DFT results

crystal	space group	expt.	theory	calculated band gap [eV]
zinc metastannate (ZnSnO₃)	R3̄c, #167	ZnSnO3 (R-3): optical gap 3.7 eV (at an unstated temperature, by optical absorption)	TASK	2.89